Simulation summary

Formula; Space group; Case; Functional; Remark; Result; measured
orthorhombic Cs₄CdHgBr₂; Amm2; -; BEEF-vdW; -; average volume per atom 56.3 Å^3/atom; -
SrMnGe; P4/nmm; -2% uniaxial strain along [001]; PBEsol; -; "unit cell dimension a 3.984 Å; lattice parameter c 8.856 Å; ρ 5.084 g/cc; average distance from each atom to its closest neighbor 2.663 Å; shortest Ge nearest-neighbour distance 2.423 Å; first-shell Ge bond distance (max.) 2.423 Å"; unstrained SrMnGe (P4/nmm): a = 4.4, c = 7.52 Å (diffraction)
rhombohedral AcKSe₂; R3̄m; on the lattice of AcTlSe2; r²SCAN; without LO-TO splitting; highest optical phonon frequency at Γ 148 1/cm; -
Au4CuIn; C2/m; -; r²SCAN; -; formation energy from the elements -0.08 eV/atom; -